First-principles data

Compound & Symmetry & System & Theory & Remark & Volume per atom [Å3/atom] & lab value \\
\hline
AuCuSn$_{2}$ & No. 146 & +1% equibiaxial strain in (0001) & DFT (PBE) & - & 21.9 & - \\
zirconium titanate & No. 166 & - & DFT (PBEsol) & - & 10.0 & - \\
Sn$_{2}$CSi & No. 156 & at 4.5 GPa & DFT (PBE) & - & 20.8 & - \\
Pb$_{5}$Hf$_{4}$ZrO$_{15}$ & No. 35 & +1% equibiaxial strain in (001) & MACE-MPA-0 (machine-learned potential) & - & 14.9 & - \\
TiTa$_{2}$NbO$_{8}$ & No. 65 & - & DFT (PBE) & - & 11.8 & - \\
Cd$_{3}$Zn$_{3}$C$_{2}$Te$_{2}$ & No. 35 & +1.2% equibiaxial strain in (001) & DFT (PBE) & - & 21.1 & - \\
ZnAl2O4 spinel & Fd-3m & -3% biaxial strain in the (001) plane & DFT (PBE) & - & 9.5 & unstrained ZnAl2O4 (Fd-3m): volume = 9.46 Å³/atom (diffraction) \\
beta-cobalt metal & - & ferromagnetic (111) planes stacked antiferromagnetically & DFT (PBEsol) & - & 9.8 & Co (Fm-3m): volume = 11.13 Å³/atom (291 K, diffraction) \\
EuPtAlGa$_{2}$ & No. 44 & - & DFT (PBEsol) & - & 19.2 & - \\
HfTiNb$_{2}$N$_{4}$ & No. 10 & [001] axis strained uniaxially by +1% & DFT (PBEsol) & - & 10.5 & - \\
NbMoAs2 & Pmm2 & - & PET-OMAD-S (machine-learned potential) & - & 16.4 & - \\
Ag$_{3}$Cu$_{3}$AlSn & No. 6 & - & r2SCAN meta-GGA & - & 15.5 & - \\
iridium monosilicide & No. 198 & - & DFT (PBE) & - & 13.5 & IrSi (Pnma): volume = 13.99 Å³/atom (diffraction) \\
Ga$_{2}$AlN$_{3}$ & No. 156 & at 8 GPa & DFT (PBEsol) & - & 10.6 & - \\
In$_{3}$AlP$_{4}$ & No. 47 & - & DFT-LDA & - & 19.5 & - \\
Si$_{3}$Ge$_{2}$Sn & No. 156 & [1$\bar{1}$00] axis strained uniaxially by -2% & GFN1-xTB (tight binding) & - & 23.9 & - \\
Zr$_{2}$CoAuSn$_{2}$ & No. 160 & - & MACE-MPA-0 (machine-learned potential) & - & 21.1 & - \\
CuRhO$_{2}$ & No. 141 & - & DFT (PBE) & - & 10.9 & CuRhO2 (R-3m): volume = 11.71 Å³/atom (diffraction) \\
TaMo$_{3}$S$_{6}$Se$_{2}$ & No. 6 & -1% equibiaxial strain in (001) & PBE+D3(BJ) & - & 17.9 & - \\
tetragonal strontium titanium trioxide & No. 140 & +1.5% equibiaxial strain in (001) & rigid-ion Morse (force field) & doubtful & 12.3 & unstrained SrTiO3 (I4/mcm): volume = 11.84 Å³/atom (diffraction) \\
InGaBi2 & P4/mmm & +4.5% biaxial strain in the (001) plane & PET-OMat-S (machine-learned potential) & doubtful: it relaxed to a cell whose proportions differ from the given one's by over 8% & 29.6 & - \\
Sn3Si2C3 & Amm2 & at 6 GPa & DFT (PBE) & - & 17.1 & - \\
Ge$_{2}$STe & No. 6 & +1.6% equibiaxial strain in (100) & DFT (PBE) & - & 26.8 & - \\
AlV & P-6m2 & - & DFT (PBEsol) & - & 14.2 & - \\